Calculations on BiCuSn in P-43m, No. 215 with PET-OMat-S (machine-learned potential) (remark: without LO-TO splitting) yield an ω_max(Γ) of 135 cm^-1.
Calculations on Ge2O6Pb3Zn in P4mm, No. 99 with TASK yield an average electron effective mass of 0.51 m0.
Calculations on Cu4Ni2Pt in P-1, No. 2 with DFT-PBEsol yield an average volume per atom of 11.6 Å³/atom.
Calculations on Co4Mo3Sn2 in P-3m1, No. 164 (sheared by +3.38% between the [1-100] and [0001] axes) with WC yield a density of electronic states g(E) within roughly 0.2 eV on either side of the Fermi level of 1.149 states/eV per atom, a degree of spin polarisation around E_F of -29.83 % and a largest local magnetic moment (spin contribution) of 1.339 μB.
Calculations on O6SnSr2Zr in Pmm2, No. 25 with r2SCAN+rVV10 (remark: doubtful) yield a m_h* (harmonic average over directions) of 1.198 m0.
With DFT-r2SCAN, we obtain for CuF6Y in R-3, No. 148 a Hill shear modulus of 24.69 GPa, a polycrystalline Young's modulus (Hill) of 55.81 GPa, a second-order elastic constant C11 of 48.35 GPa, a second-order elastic constant C12 of -6.35 GPa, a second-order elastic constant C13 of 24.90 GPa and a second-order elastic constant C33 of 82.74 GPa.
Calculations on ordered AlP0.4As0.6 in I-4m2, No. 119 (pressurized to 2 GPa) with DFT-HSE06 yield a unit-cell edge length a of 3.925 Å, a c-axis lattice parameter of 27.73 Å, a crystallographic density D_x of 3.277 g/cc, a mean nearest-neighbour distance of 2.398 Å, a min. Al–1NN distance of 2.369 Å and a largest Al–ligand distance in the first coordination shell of 2.426 Å.
Calculations on CuInSn in P42/mmc, No. 131 with DFT-r2SCAN yield a unit-cell edge length a of 4.490 Å, a c-axis lattice parameter of 6.367 Å, a crystallographic density D_x of 7.688 g/cc and a mean nearest-neighbour distance of 2.752 Å.
Calculations on In3Al2BP6 in P3m1 (at 1.5 GPa) with OFR2 yield an average volume per atom of 21.1 Å³/atom.
With DFT-PBEsol, we obtain for Ga3NP2 in P3m1, No. 156 an average volume per atom of 17.1 Å³/atom.
Calculations on Cd2Mg3Te6Zn in P-4m2, No. 115 with PET-OMAD-S (machine-learned potential) yield a frequency of the lowest Γ-point optical mode (negative values denote imaginary frequencies) of 25.49 cm^-1.
Calculations on PtTa3 in Cmmm, No. 65 (pressurized to 8 GPa) with sX-LDA yield a density of electronic states g(E) within roughly 0.2 eV on either side of the Fermi level of 0.725 states/eV per atom and an avg. Fermi velocity v_F of 5.186 10⁵ m/s.
With N12, we obtain for Co5Pd in P-3m1, No. 164 a density of electronic states g(E) within roughly 0.2 eV on either side of the Fermi level of 1.170 states/eV per atom, a degree of spin polarisation around E_F of -73.34 % and a largest local magnetic moment (spin contribution) of 1.667 μB.
Calculations on AlPd2 in P63/mmc, No. 194 with DFT (LDA) yield a density of electronic states g(E) within roughly 0.2 eV on either side of the Fermi level of 0.282 states/eV per atom.
Calculations on Cu2SnO2Te in Imm2 with PBEsol+U yield a density of electronic states g(E) within roughly 0.2 eV on either side of the Fermi level of 0.193 states/eV per atom.
Calculations on Ge6Ir7Y4 in Im-3m, No. 229 with DFT (LDA) (remark: doubtful: it includes the strain energy of another functional's geometry) yield a ΔE_f of -0.90 eV atom⁻¹.
Calculations on BiSc in Pm-3m, No. 221 with rSCAN yield a density of electronic states g(E) within roughly 0.2 eV on either side of the Fermi level of 1.296 states/eV per atom.
Calculations on MoP in P63/mmc, No. 194 with DFT-r2SCAN yield a K_0 of 226 GPa. In experiments on MoP (WC-type hexagonal, P-6m2), the bulk modulus is 213 GPa (powder, 300 K, high-pressure synchrotron XRD).
With SCAN+rVV10, we obtain for P13C2 in R-3m a density of electronic states g(E) within roughly 0.4 eV on either side of the Fermi level of 0.372 states/eV per atom.
Calculations on Br5Rb2STa in I4mm, No. 107 with CAM-B3LYP yield a calculated band gap of 5.79 eV.
Calculations on TaZnAl2 in I4/mmm with BLYP yield a density of electronic states g(E) within roughly 0.2 eV on either side of the Fermi level of 0.435 states/eV per atom, an avg. Fermi velocity v_F of 4.558 10⁵ m/s, a Hill shear modulus of 73.61 GPa, a polycrystalline Young's modulus (Hill) of 181.9 GPa, a second-order elastic constant C11 of 182.5 GPa and a second-order elastic constant C12 of 109.7 GPa.
With PBEsol+SOC, we obtain for Rh3V in Pm-3m, No. 221 ((001)-plane biaxial strain: -1.6%) (remark: doubtful: the average over energy may be far from the value at the Fermi level itself, and can even change the other way) a density of electronic states g(E) within roughly 0.2 eV on either side of the Fermi level of 0.609 states/eV per atom.
With vdW-DF-C09, we obtain for AsNbPb in P4/nmm, No. 129 a ΔE_f of 0.24 eV atom⁻¹.
With vdW-DF2, we obtain for Sc2In4Te3S5 in Pm (+2.25% shear strain between [100] and [010]) a calculated band gap of 0.00 eV.
Calculations on NbPt2 in Fd-3m, No. 227 (cell parameters taken from NbNi2) with PET-OMat-S (machine-learned potential) yield a K_0 of 743 GPa.
With DFT-r2SCAN, we obtain for Co5Al in Amm2 (no spin) a density of electronic states g(E) within roughly 0.2 eV on either side of the Fermi level of 1.933 states/eV per atom.
Calculations on BaF2Li2S2Sr in P4mm, No. 99 with DFT-PBEsol yield a K_0 of 51 GPa.
With DFT (LDA), we obtain for AlIn2N3 in P3m1, No. 156 an average volume per atom of 13.5 Å³/atom.
Calculations on Nb3Pt8V in Immm, No. 71 with DFT-r2SCAN yield a crystallographic density D_x of 16.47 g/cc, a mean nearest-neighbour distance of 2.718 Å, a unit-cell edge length a of 4.767 Å, a unit-cell parameter b of 8.394 Å, a c-axis lattice parameter of 9.527 Å and an average nearest-neighbor distance at the 10-coordinate V site of 2.742 Å.
With HSE06+D3(BJ), we obtain for GaSTeTl in P3m1, No. 156 a density of electronic states g(E) within roughly 0.2 eV on either side of the Fermi level of 0.047 states/eV per atom.
Calculations on Bi2O4Sr in C2/m, No. 12 (-3% biaxial strain in (100), no Poisson relaxation) with HSE06+D3 yield a calculated minimum direct band gap of 3.975 eV, a strain energy of 11.66 meV/atom and a direction-averaged in-plane stress σ_ip (positive for tension) of -3.077 GPa.
With Stillinger-Weber (force field), we obtain for Cd6SSeTe4 in P3m1 an average volume per atom of 31.3 Å³/atom.